Sn2CSi5 (Cmm2) was studied in PBEsol, where its ΔH_f equals 0.34 eV per atom. Hf2CrSi2 (C2/m) (AFM, alternating (010) planes) was studied in MS1 (remark: doubtful: it includes the strain energy of another functional's geometry), where its ΔE vs. ferromagnetic start equals 31.83 meV per Cr atom. Within PBEsol, Ag4CuCl5 (R3m) (biaxially strained by +2.4% in the (0001) plane) (remark: doubtful: the gap is so narrow that the bands may be inverted) is found to have a m_h* (harmonic average over directions) of 1.072 m₀. Within PET-OMat-S (machine-learned potential), YMg2La (Fm-3m) is found to have a ΔH_f of -0.11 eV per atom. Within LAK, 3R delafossite YCuO2 (biaxially strained by +1% in the (0001) plane) is found to have a calculated E_gap of 2.98 eV. In experiments on unstrained YCuO2 (phase not stated), the optical gap is 3.5 eV. Within rVV10, GeSb (R3m) (lattice parameters set to SiSb values) is found to have a density of electronic states g(E) within roughly 0.2 eV on either side of the Fermi level of 0.115 states/eV per atom, a Voigt–Reuss–Hill shear modulus of 19.40 GPa, an aggregate Young's modulus Y (VRH) of 49.89 GPa, a single-crystal elastic constant C11 of 96.24 GPa, a single-crystal elastic constant C12 of 33.97 GPa and a single-crystal elastic constant C13 of 20.10 GPa. Within PBEsol, Cs2HfF4Cl2 (C2/m) (remark: without LO-TO splitting) is found to have a highest phonon wavenumber at q = 0 (without LO–TO splitting) of 566 cm-1. Within vdW-DF-cx, In7AlSb8 (Pmm2) (remark: doubtful) is found to have a density of electronic states g(E) within roughly 0.4 eV on either side of the Fermi level of 0.442 states/eV per atom. Pb5SnSe6 (P-3m1) (ε = +3% along [0001], all other strain components zero) was studied in r²SCAN+rVV10, where its calculated lowest direct band-gap energy E_dir equals 0.484 eV. La2Cu2O5 (Pbam) (biaxially strained by +2.4% in the (001) plane) was studied in HSE06, where its volume equals 12.8 Å3/atom. Experiment gives unstrained La2Cu2O5 (Pbam) a volume of 12.53 Å³/atom (diffraction). Within PBEsol, LiTiPb2O6 (R3) is found to have a volume of 12.5 Å3/atom. MoZrN2 (P-6m2) was studied in HSE06, where its density of electronic states g(E) within roughly 0.2 eV on either side of the Fermi level equals 0.304 states/eV per atom. ScSiO (R-3m) was studied in MS1, where its volume equals 14.9 Å3/atom. Within PBEsol, Sr4PBiS (I4mm) (at 3 GPa) is found to have a calculated lowest direct band-gap energy E_dir of 0.656 eV. TiMo2S6 (Cm) was studied in LDA, where its calculated E_gap equals 0.00 eV. Within r2SCAN, Ga4Al2N5P (Cm) (at a pressure of 4 GPa) is found to have a threshold energy for strong absorption (10 per micrometer) of 3.854 eV, a 589 nm reflectivity of 19.68 %, a refractive index at 589 nm of 2.594, an imaginary refractive index (589 nm) of 0.031, a refractive index at 193 nm of 2.860 and an imaginary refractive index (193 nm) of 1.486.